Simulation summary

| Compound | Space group | Case | Functional | Result | measured |
|---|---|---|---|---|---|
| body-centered cubic W | - | - | DFT-PBEsol | elastic constant C44 152.1 GPa; Drude plasma energy (mean over directions) 7.750 eV; resistivity times mean free path, ρλ (mean over directions) 7.964 10⁻¹⁶ Ω m²; Poisson's ratio (Hill average) 0.293; longitudinal speed of sound in a polycrystal 5.255 km/s; transverse speed of sound in a polycrystal 2.844 km/s | C44 = 151.4 GPa (bcc, single crystal, 298 K), plasma energy = 6.4 eV, Poisson's ratio = 0.28 (polycrystal, 295 K), longitudinal speed of sound = 5221 m/s (293 K, annealed), transverse speed of sound = 2887 m/s, or 2.887 km/s (293 K, annealed); W (Im-3m): product of resistivity and mean free path = 10.1 10⁻¹⁶ Ω m² (film, by Fuchs' model, Fuchs-Sondheimer fit of resistivity against thickness) |
| Ge1 Sn5 | P3m1, no. 156 | [0001] axis strained uniaxially by -4.5% | GFN1-xTB (tight binding) | volume 32 Å³ per atom | - |